Computed values

formula & symmetry & case & functional & calculated width of the largest electronic gap close to E$_{F}$ [eV] & calculated ε(lowest unoccupied) − ε(highest occupied) [eV] & observed \\
\hline
Zn2SiO4 & I-42d & - & HSE & 4.697 & 4.697 & Zn2SiO4 (willemite, R-3): band gap 5.4 eV \\
BaPdI4O12 & P1 & neutral O vacancy (site 4 of 12), 36-atom cell & HSE & 3.009 & 3.009 & undoped BaPdI4O12 (P1): band gap 1.97 eV (UV-vis diffuse reflectance) \\